First-principles data

At the BLYP level, TaRhCoHg (I-4m2) shows an electronic DOS in a window of about ±0.2 eV centered on the Fermi energy of 0.455 states/eV per atom and an average band velocity magnitude at E_F of 4.674 10⁵ m/s.

According to DFT-r2SCAN, SrV10O15 (Cmce) (+3% uniaxial strain along [010]) (remark: doubtful) has a lowest q = 0 optical phonon frequency ν_opt (minus sign if imaginary) of 37.18 cm⁻¹.

At the DFT-r2SCAN level, MgCd4Zn3S8 (P3m1) (+1.6% uniaxial strain along [0001]) shows a unit-cell parameter a of 3.977 Å, a cell length c of 26.82 Å, a density of 4.189 g/cm^3, a mean nearest-neighbour (NN) spacing of 2.425 Å, a shortest Mg–X distance (X in the first shell) of 2.440 Å and a distance from magnesium to the furthest atom in its first coordination sphere of 2.460 Å.

At the SevenNet-0+D3(BJ) (machine-learned potential) level, Si3CS8 (C2) shows an average volume per atom of 23.7 A^3/atom.

According to EAM (force field), Fe2Co2Cu5Au3 (Cm) (-0.5% biaxial strain in the (001) plane) has a strain energy of 0.122 meV atom⁻¹ and an average in-plane stress (σ_xx + σ_yy)/2 (tensile > 0) of -0.308 GPa.

At the rMS-RPBEl level, Mn7Ga (I4/mmm) shows an electronic DOS in a window of about ±0.2 eV centered on the Fermi energy of 0.810 states/eV per atom, an electron spin polarization in an energy window around E_F of 39.09 % and a highest spin magnetic moment among all atomic sites of 1.917 μB.

At the DFT-PBEsol level, VIr7 (P-6m2) shows an E_f of -0.22 eV/atom.

At the PET-OMat-S (machine-learned potential) level, Ag2GeS3 (Cc) shows an average volume per atom of 22.8 A^3/atom. In experiments on Ag2GeS3 (Cmc21), the volume is 22.06 Å³/atom (diffraction).

At the MACE-MPA-0 (machine-learned potential) level, In4AlAs5 (Cm) (+1.5% biaxial strain in the (100) plane, other dimensions held) shows a strain energy of 5.003 meV atom⁻¹ and an average in-plane stress (σ_xx + σ_yy)/2 (tensile > 0) of 1.825 GPa.

According to PET-OMat-S (machine-learned potential), Mg2Pt9Ru (P4/mmm) has an E_f of -0.38 eV/atom.

According to DFT-HSE06, copper(I) dichromate (C2/m) has a computed electronic band gap of 0.52 eV.

According to mBJ, CaPb2O5 (C2/c) has a m_e* of 0.34 m_0.

At the DFT-r2SCAN level, Ag12In3Au (Fmm2) shows an average volume per atom of 18.1 A^3/atom.

At the DFT-PBEsol level, TaAg2 (P6422) shows an E_f of 0.51 eV/atom.

At the EAM (force field) level, Ti2Mo8AlNi (P-1) shows an average volume per atom of 15.7 A^3/atom.

According to SCAN+rVV10, Al8Ge (I4/mmm) has an average volume per atom of 16.3 A^3/atom.

At the DFT-PBEsol level, Co2Ag2Ni (I4mm) shows an electronic DOS in a window of about ±0.2 eV centered on the Fermi energy of 0.926 states/eV per atom, an electron spin polarization in an energy window around E_F of -63.89 % and a highest spin magnetic moment among all atomic sites of 1.769 μB.

At the AM05 level, CsRbH2 (P4/mmm) shows an elastic Debye temperature θ_D of 173.9 K.

According to BEEF-vdW, Fe2Al3Si (Fd-3m) has an electronic DOS in a window of about ±0.4 eV centered on the Fermi energy of 0.619 states/eV per atom.

According to DFT-HSE06, BaCaAl4Se4Te4 (C222) (+0.75% uniaxial strain along [010]) has a computed electronic band gap of 2.86 eV.

According to DFT-PBEsol, Ga3BN2P2 (P3m1) has an electronic DOS in a window of about ±0.2 eV centered on the Fermi energy of 0.117 states/eV per atom.

According to DFT-r2SCAN, Mn2Fe3Al (P4/mmm) (on the lattice of Ti2Fe3Al) has a net magnetic moment μ of 2.32 μB/atom.

At the HISS level, MnNiSi (P63/mmc) (at 6 GPa) shows a net magnetic moment μ of 1.34 μB/atom. In the lab, MnNiSi (Pnma) at ambient pressure shows a net moment of 0.873 μB/atom.

According to PET-OMat-S (machine-learned potential), LaY2Co2B2N3 (I4/mmm) has an average volume per atom of 12.8 A^3/atom.

According to MACE-MPA-0 (machine-learned potential), Hg3ZnSTe3 (R3m) has a bulk modulus B of 39 GPa.

At the DD-RSH-CAM level, cubic CaSiO3 perovskite (Pm-3m) (-4.5% uniaxial strain along [001], other dimensions held) shows a computed minimum direct band gap of 9.268 eV.

According to DFT-r2SCAN, RuPt4Zn (P4/mmm) (remark: doubtful: it includes the strain energy of another functional's geometry) has an E_f of -0.21 eV/atom.

At the DFT (LDA) level, AsSe2 (C2) shows a m_e* of 0.85 m_0.

According to DFT-PBEsol, Pb3SrTa2O9 (P-3m1) (remark: doubtful) has a reciprocal of the direction-averaged inverse hole effective mass of 0.621 m_0.

According to HSE12s, NaBeAs (P63/mmc) (-2% biaxial strain in the (10-10) plane) has a computed electronic band gap of 1.82 eV.

According to DFT-PBEsol, Sr2MnNbO6 (Fm-3m) (started as Fm-3m) has a net magnetic moment μ of 0.20 μB/atom.

At the SevenNet-0 (machine-learned potential) level, Sc4Bi3Se (Cmmm) (P2/m order) shows an E − E(Cmmm ordering) of -0.001 meV atom⁻¹.